Calculated properties

GGA-PBEsol predicts that rhombohedral SrVF6 (strontium vanadium fluoride) (No. 166) (spin-unpolarized) has a unit-cell parameter a of 7.132 Å, a unit-cell edge length c of 6.872 Å, a calculated density of 4.156 g/cm³ and an average nearest-neighbour interatomic distance of 1.946 Å.
r²SCAN gives rhombohedral Ga6AlAsSb6 (No. 160) (at a pressure of 4 GPa) a unit-cell parameter a of 4.211 Å, a unit-cell edge length c of 72.19 Å, a calculated density of 5.620 g/cm³, an average nearest-neighbour interatomic distance of 2.560 Å, a shortest As–neighbor distance in the first coordination shell of 2.418 Å and a distance from arsenic to the furthest atom in its first coordination sphere of 2.526 Å.
r²SCAN gives L10 VRh (at a pressure of 9 GPa) a unit-cell parameter a of 2.688 Å, a unit-cell edge length c of 3.588 Å, a calculated density of 9.856 g/cm³, an average nearest-neighbour interatomic distance of 2.613 Å, a shortest V–neighbor distance in the first coordination shell of 2.613 Å and a distance from vanadium to the furthest atom in its first coordination sphere of 2.688 Å. When VRh (P4/mmm) at ambient pressure is measured, a = 2.749, c = 3.595 Å (diffraction).
r²SCAN gives cubic CuScF4 (copper scandium fluoride) (No. 215) (at a pressure of 4 GPa) a unit-cell parameter a of 4.471 Å, a calculated density of 3.428 g/cm³ and an average nearest-neighbour interatomic distance of 1.912 Å.
GGA-PBEsol gives monoclinic Sr2WTiO6 (strontium tungsten titanium oxide) (No. 12) (uniaxial strain ε = -1.6% along [100]) a unit-cell parameter a of 9.667 Å, a b of 5.580 Å, a unit-cell edge length c of 5.540 Å, a calculated density of 6.927 g/cm³, an average nearest-neighbour interatomic distance of 2.108 Å and a shortest O–neighbor distance in the first coordination shell of 1.949 Å.
r²SCAN predicts that rhombohedral TiBi2FeO6 (titanium bismuth iron oxide) (No. 148) ((0001) plane strained biaxially by -3%) has a unit-cell parameter a of 5.562 Å, a unit-cell edge length c of 13.41 Å, a calculated density of 8.562 g/cm³, an average nearest-neighbour interatomic distance of 2.043 Å, a shortest Fe–neighbor distance in the first coordination shell of 2.068 Å and a distance from iron to the furthest atom in its first coordination sphere of 2.073 Å.
r²SCAN predicts that hexagonal La3CuSnSe7 (lanthanum copper tin selenide) (No. 173) ((0001) plane strained biaxially by +1%) has a unit-cell parameter a of 10.88 Å, a unit-cell edge length c of 6.295 Å, a calculated density of 5.933 g/cm³, an average nearest-neighbour interatomic distance of 2.592 Å, a shortest Cu–neighbor distance in the first coordination shell of 2.382 Å and a distance from copper to the furthest atom in its first coordination sphere of 2.382 Å. Experimentally, unstrained La3CuSnSe7 (hexagonal, P63) has a = 10.721, c = 6.277 Å and a density of 6.1208 g/cm³ (calculated from X-ray cell).
GGA-PBEsol predicts that tetragonal FePt2Ga intermetallic (No. 139) (uniaxial strain ε = -2% along [001]) has a unit-cell parameter a of 3.929 Å, a unit-cell edge length c of 7.179 Å, a calculated density of 15.45 g/cm³, an average nearest-neighbour interatomic distance of 2.661 Å, a shortest Pt–neighbor distance in the first coordination shell of 2.661 Å and a distance from platinum to the furthest atom in its first coordination sphere of 2.778 Å.
r²SCAN predicts that orthorhombic YAuSnS3 (yttrium gold tin sulfide) (No. 63) has a unit-cell parameter a of 4.048 Å, a b of 14.15 Å, a unit-cell edge length c of 10.20 Å, a calculated density of 5.691 g/cm³, an average nearest-neighbour interatomic distance of 2.519 Å and a shortest Au–neighbor distance in the first coordination shell of 2.330 Å.
r²SCAN predicts that orthorhombic Nb15Co intermetallic (No. 65) (uniaxial strain ε = -0.8% along [010]) has a unit-cell parameter a of 6.527 Å, a b of 9.292 Å, a unit-cell edge length c of 9.206 Å, a calculated density of 8.640 g/cm³, an average nearest-neighbour interatomic distance of 2.789 Å and a shortest Nb–neighbor distance in the first coordination shell of 2.741 Å.
r²SCAN gives orthorhombic Au6InSb (gold indium antimonide) (No. 25) (uniaxial strain ε = +1.5% along [100]) a unit-cell parameter a of 5.029 Å, a b of 5.949 Å, a unit-cell edge length c of 5.079 Å, a calculated density of 15.50 g/cm³, an average nearest-neighbour interatomic distance of 2.896 Å and a shortest Sb–neighbor distance in the first coordination shell of 2.876 Å.
r²SCAN gives hexagonal Cr2MoVN4 (chromium molybdenum vanadium nitride) (No. 187) ((0001) plane strained biaxially by -2.25%) a unit-cell parameter a of 2.701 Å, a unit-cell edge length c of 10.62 Å, a calculated density of 7.594 g/cm³, an average nearest-neighbour interatomic distance of 2.036 Å, a shortest Mo–neighbor distance in the first coordination shell of 2.110 Å and a distance from molybdenum to the furthest atom in its first coordination sphere of 2.110 Å.
r2SCAN+D3(BJ) predicts that trigonal Hf5S6Te4 (No. 156) ((0001) plane strained biaxially by +1.5%) has a unit-cell parameter a of 3.806 Å, a unit-cell edge length c of 31.11 Å, a calculated density of 6.790 g/cm³, an average nearest-neighbour interatomic distance of 2.638 Å, a shortest Hf–neighbor distance in the first coordination shell of 2.538 Å and a distance from hafnium to the furthest atom in its first coordination sphere of 2.578 Å.
r²SCAN gives monoclinic InAl2Ga2P3As2 (No. 8) a unit-cell parameter a of 20.69 Å, a b of 3.979 Å, a unit-cell edge length c of 5.638 Å, a calculated density of 4.098 g/cm³, an average nearest-neighbour interatomic distance of 2.396 Å and an angle β between the conventional lattice vectors a and c of 105.8 deg.
r²SCAN gives tetragonal WV4 intermetallic (No. 87) ((001) plane strained biaxially by +2%) a unit-cell parameter a of 6.887 Å, a unit-cell edge length c of 2.975 Å, a calculated density of 9.123 g/cm³, an average nearest-neighbour interatomic distance of 2.623 Å, a shortest V–neighbor distance in the first coordination shell of 2.618 Å and a distance from vanadium to the furthest atom in its first coordination sphere of 3.089 Å.
r²SCAN predicts that Zr4GaB (P4/mcc) has a unit-cell parameter a of 6.404 Å, a unit-cell edge length c of 5.398 Å, a calculated density of 6.682 g/cm³, an average nearest-neighbour interatomic distance of 2.646 Å, a shortest Ga–neighbor distance in the first coordination shell of 2.699 Å and a distance from gallium to the furthest atom in its first coordination sphere of 2.881 Å.